According to PBE, a neutral vacancy on the molybdenum sublattice in HfMoN<sub>2</sub> (#187) (36 atoms per supercell) has an electronic DOS in a window of about ±0.4 eV centered on the Fermi energy of 0.352 states/eV per atom.
According to PBEsol, nitrogen replacing oxygen (6-fold site) in double perovskite Sr<sub>2</sub>NiWO<sub>6</sub> (#87) (1 out of 18) (remark: doubtful) has a net spin magnetisation per cell of 5 Bohr magnetons and a maximum site-projected spin moment of 1.424 Bohr magnetons.
At the LAK level, neutral interstitial boron in La<sub>4</sub>Sb<sub>3</sub> (#220) (28 atoms per supercell) shows an electronic DOS in a window of about ±0.4 eV centered on the Fermi energy of 0.742 states/eV per atom.
At the PBEsol level, Co (Fm-3m) shows a cell volume per atom of 10.5 Å3/atom. When it is measured, the volume is 11.17 Å³/atom (diffraction).